Calculated properties

PBEsol run on Y2S2Se (Immm) finished: elastic Debye temperature = 284.5 K
HSE12 run on Au2As (Fm-3m) finished: computed band gap = 0.0 eV
SCAN+rVV10 run on BaCuTe2 (I-4m2) finished: computed band gap = 0.0 eV
PET-OMAD-S (machine-learned potential) run on ordered In0.6Al0.4P (I-4m2) finished: shear modulus (Hill average) = 34.37 GPa, Young's modulus (Hill average) = 88.96 GPa, elastic constant C11 = 126.1 GPa, elastic constant C12 = 34.06 GPa, elastic constant C13 = 56.84 GPa, elastic constant C33 = 101.2 GPa
BLYP run on InGaAlBAs2N2 (P1) (remark: doubtful: it includes the strain energy of another functional's geometry) finished: energy of mixing from InGaAlBAs4 and InGaAlBN4 in the I-4 structure = 130.4 meV/atom
AM05 run on MnCo5Pd2 (I4/mmm) finished: magnetic moment = 1.6 μB per atom
HSE06 run on PtNiCuAl3 (P3m1), uniaxial [1-100] strain of +2.4% finished: computed band gap = 0.0 eV
HSE06 run on SrP3 (C2/m) finished: density = 3.341 g/cm³, mean distance to the nearest neighbour = 2.409 Å, lattice constant a = 11.39 Å, lattice constant b = 7.527 Å, lattice constant c = 4.555 Å, β of the conventional cell = 113.3 °; vs expt.: a = 9.199 Å (quoted crystal data, on the paper's own axes)
PBEsol run on ordered Cd0.8Mg0.2Te (I-4m2) (remark: without LO-TO splitting) finished: highest zone-center phonon = 266 cm⁻¹
r2SCAN run on CsKAuAs (P2_1/m), under 2 GPa finished: computed band gap = 1.1 eV
PBEsol run on Rb2NaP (P63/mmc), +1.5% biaxial strain in the (0001) plane, other dimensions held finished: lowest optical phonon at the zone centre (negative if imaginary) = 52.60 cm⁻¹
SevenNet-0 (machine-learned potential) run on BaCaNi (P2_1/m), uniaxial [100] strain of +1% (remark: doubtful: it relaxed to a cell whose proportions differ from the given one's by over 8%) finished: energy relative to the unstrained cell = 0.172 meV/atom, uniaxial stress, positive in tension = 0.161 GPa